DFT results

Sr2LaSc3Sn2O12 (space group R3) was studied in PBEsol, where its volume equals 13.0 Å³/atom.
magnesium ferrite (space group P2/m) was studied in revPBE0 (remark: doubtful: a label or description may not fit the structure that was computed), where its calculated widest gap near the Fermi level equals 4.886 eV, its calculated gap between filled and empty levels equals 4.886 eV and its largest spin moment on one atom equals 3.993 μB. In the lab, MgFe2O4 (spinel, Fd-3m) shows an ordered moment of 2.48 μB (for Fe, Fe3+ on octahedral B site, 14 mol% Mg on A sites, neutron diffraction).
The (10-10) face of scandium monosulphide (space group P63/mmc) (9.2-Å-thick slab) was studied in r2SCAN, where its mean distance to the nearest neighbour equals 2.581 Å, its distance between the film's outermost nuclei equals 8.242 Å and its shortest distance between two atoms equals 2.555 Å.
Within rVV10, a two-dimensional (2D) nanosheet of TaMnTe2 (space group P21/c) (2-layer stack) is found to have a density of states within about 0.2 eV of the Fermi level of 0.749 states/eV per atom.
A slab cut parallel to the (110) plane of HgZnS2 (slab thickness of about 8 Å, indexed in the ordered cell, S atoms nearest the surface replaced with Te) was studied in N12-SX, where its calculated band gap equals 2.40 eV.
The (11-20) face of dibarium nitride (space group R-3m) (9.9-Å-thick slab) was studied in r2SCAN, where its calculated band gap equals 0.00 eV. As measured, bulk Ba2N (R-3m) has a band gap of 0 eV (metallic, no gap).
Within HSE06+D3(BJ), Pt5PdTe6S6 (space group Cm) is found to have a calculated band gap of 0.00 eV.
The (010) face of V5Si (space group Cmmm) (12.2-Å-thick slab) was studied in HSE12s, where its calculated band gap equals 0.00 eV.
Within DD-r2SCANH, MnRh2S4 (space group I41/amd) is found to have a calculated widest gap near the Fermi level of 1.279 eV, a calculated gap between filled and empty levels of 1.279 eV and a largest spin moment on one atom of 4.244 μB.
Within r2SCAN+SOC, the (11-20) surface of Sc4RhAu2Ag (space group R-3m) (11.8 Å film) is found to have a density of states within about 0.2 eV of the Fermi level of 0.700 states/eV per atom.
Within PBEsol, SrMgAg5 (space group I-4m2) is found to have a density of states within about 0.4 eV of the Fermi level of 0.365 states/eV per atom.
Within HSE06, the (001) surface of LiScF4 (space group I41/a) (5.0 Å film) is found to have a calculated band gap of 9.21 eV.